First-principles data

1. pyrochlore La2Zr2O7: r2SCAN computed band gap 4.56 eV
2. In8SbP7 [F-43m]: HSE06 computed band gap 0.88 eV
3. Li2Zr3N4 [P-3m1], (0001) slab: r2SCAN work function Φ 2.49 eV
4. AgInS2 [Pna21]: HSE06 mean atomic volume 24.8 Å³ per atom; vs observed: volume = 24.22 Å³/atom (diffraction)
5. CsNa2P11 [P21]: r2SCAN bulk modulus K 15 GPa
6. Hf3C2As2 [R-3m]: r2SCAN mean atomic volume 15.2 Å³ per atom
7. HfMo2O8 [P-3m1]: HSE06 computed band gap 4.79 eV
8. NaCa(BF4)(SO4) [I-4m2]: r2SCAN+rVV10 G 24 GPa, Young's modulus (Y) 64 GPa
9. PbGe12Si11O46(O2) [P1]: r2SCAN net magnetization 0.00 μB/atom
10. BaSrCu2TeSeF2 [P4/nmm]: HSE06 mean atomic volume 20.8 Å³ per atom
11. TaFeCo [Imma]: r2SCAN (remark: the magnetic order is undecided) net magnetization 1.05 μB/atom
12. Li5CoN3 [C2/m]: r2SCAN density ρ 2.76 g/cc, energy relative to competing phases -3 meV atom⁻¹, cohesive energy E_c 3.41 eV per atom
13. Ca2CdO3 [C2/m]: G0W0@r2SCAN computed difference between the direct and fundamental G0W0 band gaps without excitonic effects 0.27 eV
14. Hf6TeO14 [P-1]: HSE06 computed band gap 4.48 eV
15. Hg4Ti2Te3S [P-3m1], (0001) slab: r2SCAN E_surf 0.05 J/m^2
16. BaRuO3 [Pmn21]: r2SCAN bulk modulus K 79 GPa
17. Ta3NbN4 [P-62m]: r2SCAN net magnetization 0.00 μB/atom
18. y-Y2Si2O7: PBEsol, at the ground state's structure predicted Ce³⁺ 5d level position below the host CBM 0.44 eV
19. alpha-ThSi2-type LaSi2 [I41/amd]: r2SCAN, harmonic softest optical mode frequency at the Γ point (r2SCAN, negative for an unstable mode) 106 cm^-1, maximum Γ-point phonon frequency ω_max (r²SCAN, no non-analytic term correction) 420 cm^-1, r2SCAN minimum phonon frequency ω_min over cell-doubling modes (< 0 if imaginary) 63 cm^-1, frequency of the most unstable phonon mode from r2SCAN (negative, or 0 if all modes are stable) 0 cm^-1, maximum phonon frequency (r2SCAN) 421 cm^-1, r²SCAN mean phonon frequency 202 cm^-1
20. BeMoO4 [I-4]: r2SCAN ΔH_f -2.36 eV per atom
21. BiHfS3Cl [Pnma]: r2SCAN+rVV10 density ρ 5.53 g/cc, cohesive energy E_c 4.55 eV per atom
22. Zr6ON2 [Pnnm], (110) surface: r2SCAN E_surf 2.01 J/m^2
23. Mg11V10O21 [P-3m1], neutral vacant magnesium site (Va_{Mg}), in the magnesium-rich limit: r2SCAN energy of formation 1.15 eV
24. GeAs2O7 [P21]: r2SCAN+rVV10 conduction-band effective mass 0.43 m_0